DFT (r2SCAN) run on Ga2 Pd9 Sc1 [P4/mmm] finished: Fermi-level density of states = 0.74 per eV per atom
DFT (r2SCAN) run on Na2HAsO4 [P21] finished: occupation n_2p per O atom = 5.0, centroid of the occupied O 2p PDOS (E_VBM = 0) = -1.84 eV
DFT (r2SCAN) run on Cr2 Cu1 Se4 [Fd3̄m] finished: V_zz at the Cu nucleus = 0.00 ×10²¹ V/m², V_zz at the Cr nucleus = -0.27 ×10²¹ V/m², (V_xx − V_yy)/V_zz at the Cr site = 0.00, magnitude of C_Q(Cr) = 0.970 MHz, highest Cr NQR frequency = 0.485 MHz, V_zz at the Se nucleus = 1.99 ×10²¹ V/m²
r2SCAN+rVV10 run on C₇H₈BrNO₂S [P2₁/c] finished: mean atomic volume = 11 Å^3/atom
DFT (r2SCAN) run on In3 Ni2 Ti3 [P6̄2m] finished: Fermi-level density of states = 0.65 per eV per atom
DFT (r2SCAN) run on sodium hydrogen sulfide (NaSH) [P2₁/m] finished: occupation n_1s per H atom = 0.5, centroid of the occupied H 1s PDOS (E_VBM = 0) = -4.46 eV, occupation n_3p per S atom = 5.0, centroid of the occupied S 3p PDOS (E_VBM = 0) = -1.57 eV
r2SCAN+rVV10 run on C₃H₁₀BF₄N [P2₁/m] finished: electron density-of-states effective mass = 1.1 m₀, effective DOS N_c (T = 300 K) = 2.8e+19 per cm³, energy offset of the second conduction band from the first = 0.88 eV, effective hole mass = 22 m₀, valence-band density-of-states effective mass = 13 m₀, N_V (300 K) = 1.2e+21 per cm³
hybrid DFT (HSE06) run on Ge1 H2 S3 [Imm2] finished: calculated electronic band gap = 2.3 eV
DFT (r2SCAN) run on SrPt2In2 [C2/m] finished: mean atomic volume = 24 Å^3/atom
DFT (r2SCAN) run on O6 Rh1 Sb1 Sr1 [P312] finished: ∂E_g/∂p = -1.5 meV/GPa, calculated derivative of the band gap with respect to ln V = 0.13 eV, calculated V(∂E_g^dir/∂V) = -0.12 eV, d(log moment)/d(log volume) = 0.12, bulk modulus (K) = 90.5 GPa
r2SCAN+U run on Cu3 Ge4 Na2 O12 [P1̄] finished: total magnetic moment per atom = 0.0 Bohr magnetons per atom
r2SCAN+rVV10 run on K3 Nd2 Sb1 Te6 [C2/m] (remark: 4f levels left out) finished: E_above_hull = 8 meV per atom, mass density = 4.92 g cm⁻³, E_form (SOC) = -1.299 eV per atom
r2SCAN+rVV10 run on Fr2PtCl6 [Fm-3m] finished: mean atomic volume = 30 Å^3/atom
r2SCAN+rVV10 run on C₅H₃CoN₈NaO₂ [C2/c] finished: conduction-band effective mass along c = 13 m₀
DFT (r2SCAN) run on K2(NO2)(NO3) [P1] finished: distance between the nearest nitrogen and oxygen atoms = 1.25 angstrom, distance between the nearest potassium and oxygen atoms = 2.71 angstrom
hybrid DFT (HSE06) run on KBe2(BO3)F2 [R-3c] finished: calculated minimum direct energy gap = 8.13 eV, calculated band gap with SOC = 8.12 eV [lab value: KBe2(BO3)F2 (R32): optical gap 8.43 eV (UV absorption edge), optical gap 8.45 eV (UV absorption edge)]
DFT (r2SCAN) run on S2 Se2 V3 [C2/m] finished: mean V Bader volume = 10.2 Å^3, mean Se Bader volume = 25.1 Å^3, mean S Bader volume = 23.3 Å^3
DFT (r2SCAN) run on Al4 Nb2 Sc1 [I4/mmm] finished: absorptive part of the interband relative permittivity at 0.5 eV = 35, absorptive part of the interband relative permittivity at 0.75 eV = 33, absorptive part of the interband relative permittivity at 1 eV = 39, absorptive part of the interband relative permittivity at 1.25 eV = 28, absorptive part of the interband relative permittivity at 1.5 eV = 21, absorptive part of the interband relative permittivity at 2 eV = 19
DFT (r2SCAN) run on Al2 Na1 O12 P3 Rb2 [P2₁/c] finished: electron density-of-states effective mass = 0.50 m₀, effective DOS N_c (T = 300 K) = 9e+18 per cm³, energy offset of the second conduction band from the first = 0.00 eV, effective hole mass = 6.9 m₀, valence-band density-of-states effective mass = 11 m₀, N_V (300 K) = 9.2e+20 per cm³
DFT (r2SCAN) run on Mn2 O2 Se1 [I4/mmm] finished: V_zz at the Mn nucleus = 3.22 ×10²¹ V/m², (V_xx − V_yy)/V_zz at the Mn site = 0.01, magnitude of C_Q(Mn) = 25.7 MHz, highest Mn NQR frequency = 7.71 MHz, V_zz at the O nucleus = -4.62 ×10²¹ V/m², (V_xx − V_yy)/V_zz at the O site = 0.01
DFT (r2SCAN) run on Ag1 Al3 La3 Si2 [P6̄2m] finished: occupation n_5d per La atom = 2.3, occupied La 5d band center relative to the Fermi level = -2.33 eV, occupation n_4f per La atom = 0.2, occupied La 4f band center relative to the Fermi level = -1.70 eV, occupation n_4d per Ag atom = 9.6, occupied Ag 4d band center relative to the Fermi level = -5.75 eV
r2SCAN+rVV10 run on C₁₅H₁₂O₇ [P1̄] finished: m*_h (5° off [110]) = 25 m₀, m*_h (3° off [11̄0]) = 42 m₀
DFT (r2SCAN) run on Al1 Fe1 Nb1 [Imma] finished: ΔH_f = -0.3 eV per atom
hybrid DFT (HSE06) run on As1 Gd1 O1 [Imm2] finished: calculated electronic band gap = 0.0 eV